Calculated properties

B3PW91 run on Sr2CN2ClBr in #8, gallium incorporated on the carbon sublattice (GaC), 12.5% Ga doping finished: computed largest Eg near the Fermi energy = 3.063 eV, computed highest occupied to lowest unoccupied eigenvalue gap = 2.067 eV, net spin magnetization integrated over the cell = 1 μB, maximum spin magnetic moment on a single atom = 0.537 μB
r2SCAN meta-GGA run on magnesium metagermanate ilmenite, zirconium incorporated on the magnesium sublattice (ZrMg), on 1 of 8 sublattice sites finished: computed largest Eg near the Fermi energy = 2.383 eV, computed highest occupied to lowest unoccupied eigenvalue gap = 1.913 eV; vs experiment: undoped MgGeO3 (Pbca): optical gap 5.68 eV (polycrystal, 295 K, diffuse reflectance)
N12 run on stannite Cu2HgGeS4 in #121, lead incorporated on the copper sublattice (PbCu), on 1 of 8 sublattice sites finished: computed largest Eg near the Fermi energy = 0.305 eV, computed highest occupied to lowest unoccupied eigenvalue gap = 0.000 eV; vs experiment: undoped Cu2HgGeS4 (high-temperature orthorhombic, Pmn21): band gap 1.6 eV
HSE06 hybrid DFT run on Pb3SnS4 in Pm, Bi substituting for Sn, 1 in 4 finished: computed largest Eg near the Fermi energy = 0.306 eV, computed highest occupied to lowest unoccupied eigenvalue gap = 0.000 eV
PBE0 run on epsilon-indium(II) selenide, tellurium incorporated on the selenium sublattice (TeSe) (site 1 of 2), on 1 of 16 sublattice sites finished: computed largest Eg near the Fermi energy = 1.779 eV, computed highest occupied to lowest unoccupied eigenvalue gap = 1.779 eV; vs experiment: undoped InSe (P-6m2): band gap 1.31 eV (4 K, near-band-edge photoluminescence peak)
rev-vdW-DF2 run on La5AlSe8 in I-4 (remark: doubtful) finished: computed largest Eg near the Fermi energy = 0.368 eV
HSE06 hybrid DFT run on Ca2NbN3 in #36, carbon incorporated on the nitrogen sublattice (CN) (5-fold site), 16.7% C doping finished: computed largest Eg near the Fermi energy = 1.502 eV, computed highest occupied to lowest unoccupied eigenvalue gap = 1.297 eV, net spin magnetization integrated over the cell = 1 μB, maximum spin magnetic moment on a single atom = 0.475 μB
HSE12 run on KTaO3 (potassium metatantalate) in #221, ruthenium incorporated on the tantalum sublattice (RuTa), on 1 of 8 sublattice sites finished: computed largest Eg near the Fermi energy = 2.469 eV, computed highest occupied to lowest unoccupied eigenvalue gap = 2.469 eV, net spin magnetization integrated over the cell = 3 μB, maximum spin magnetic moment on a single atom = 1.831 μB; vs experiment: KTaO3 (Pm-3m): band gap 3.5 eV (n-type)
vdW-DF3-opt1 run on HgZn2Se3 in #9, sulfur incorporated on the selenium sublattice (SSe) (site 2 of 3), on 1 of 18 sublattice sites finished: computed largest Eg near the Fermi energy = 0.244 eV, computed highest occupied to lowest unoccupied eigenvalue gap = 0.244 eV
SOGGA run on TlIn4I5 in #71 finished: computed largest Eg near the Fermi energy = 1.212 eV, computed highest occupied to lowest unoccupied eigenvalue gap = 1.212 eV
HISS run on InGaTe2, Pb substituting for In in a sheet, 1 in 9 finished: computed largest Eg near the Fermi energy = 1.025 eV, computed highest occupied to lowest unoccupied eigenvalue gap = 0.609 eV, net spin magnetization integrated over the cell = 1 μB, maximum spin magnetic moment on a single atom = 0.191 μB
HSE06 hybrid DFT run on Ga2Se2Te in #109, chlorine incorporated on the tellurium sublattice (ClTe), on 1 of 8 sublattice sites finished: computed largest Eg near the Fermi energy = 1.822 eV, computed highest occupied to lowest unoccupied eigenvalue gap = 0.000 eV
PBE0 run on SrMg2H6 in #123 finished: computed largest Eg near the Fermi energy = 4.441 eV, computed highest occupied to lowest unoccupied eigenvalue gap = 4.441 eV
DD-RSH-CAM run on ordered Cd0.5Zn0.5S0.5Se0.5 in #6, neutral selenium monovacancy (VSe) (site 2 of 4), 32-atom supercell finished: computed largest Eg near the Fermi energy = 2.502 eV, computed highest occupied to lowest unoccupied eigenvalue gap = 2.502 eV; vs experiment: Cd0.5Zn0.5S0.5Se0.5 (wurtzite, P63mc): band gap 2.43 eV (film, 300 K, optical transmission)
HSE06 hybrid DFT run on ordered Rb1.5Na0.5WO4 in #164, sulfur incorporated on the oxygen sublattice (SO) (2-fold site), on 1 of 24 sublattice sites finished: computed largest Eg near the Fermi energy = 5.336 eV, computed highest occupied to lowest unoccupied eigenvalue gap = 5.336 eV
HSE06 hybrid DFT run on UPd2S4 in #15, neutral sulfur-on-palladium antisite defect (SPd), 28-atom supercell finished: computed largest Eg near the Fermi energy = 0.936 eV, computed highest occupied to lowest unoccupied eigenvalue gap = 0.936 eV, net spin magnetization integrated over the cell = 8 μB, maximum spin magnetic moment on a single atom = 1.875 μB
r2SCAN meta-GGA run on InAl4Te7 in #31, germanium incorporated on the indium sublattice (GeIn), on 1 of 4 sublattice sites finished: computed largest Eg near the Fermi energy = 1.348 eV, computed highest occupied to lowest unoccupied eigenvalue gap = 0.000 eV
r2SCAN+D4 run on NaSrAs in F-43m, neutral Na vacancy, 24-atom cell finished: computed largest Eg near the Fermi energy = 1.636 eV, computed highest occupied to lowest unoccupied eigenvalue gap = 0.000 eV
HSE06 hybrid DFT run on ordered Hg0.25Zn0.75S in #6, arsenic incorporated on the sulfur sublattice (AsS) (site 3 of 4), on 1 of 16 sublattice sites (remark: doubtful: the run may have ended in a false, metastable or unconverged electronic or spin state) finished: computed largest Eg near the Fermi energy = 1.859 eV
HSE06 hybrid DFT run on AgNCO in Cmcm, Cr substituting for Ag, 1 in 8 (remark: doubtful: the moment doesn't fit the electron count, so bands are partly filled on this k-mesh) finished: computed largest Eg near the Fermi energy = 1.417 eV, computed highest occupied to lowest unoccupied eigenvalue gap = 0.000 eV, net spin magnetization integrated over the cell = 4.75 μB, maximum spin magnetic moment on a single atom = 3.675 μB; vs experiment: undoped AgNCO (Cmcm): optical gap 4.0 eV (optical)
HISS+SOC run on Li2Sn2Se3 in #2, sodium incorporated on the lithium sublattice (NaLi), on 1 of 10 sublattice sites finished: computed largest Eg near the Fermi energy = 0.556 eV, computed highest occupied to lowest unoccupied eigenvalue gap = 0.556 eV
GGA-PBEsol run on RbNaO in #129, neutral sodium monovacancy (VNa), 24-atom supercell finished: computed largest Eg near the Fermi energy = 2.310 eV, computed highest occupied to lowest unoccupied eigenvalue gap = 0.000 eV
r2SCAN+rVV10 run on ordered W0.5Mo0.5S0.5Te1.5 in #8 finished: computed largest Eg near the Fermi energy = 0.414 eV, computed highest occupied to lowest unoccupied eigenvalue gap = 0.414 eV
HSE06+D3(BJ) run on CdHg2S2Se in #5, neutral cadmium self-interstitial (Cd_i), 24-atom supercell finished: computed largest Eg near the Fermi energy = 0.450 eV, computed highest occupied to lowest unoccupied eigenvalue gap = 0.450 eV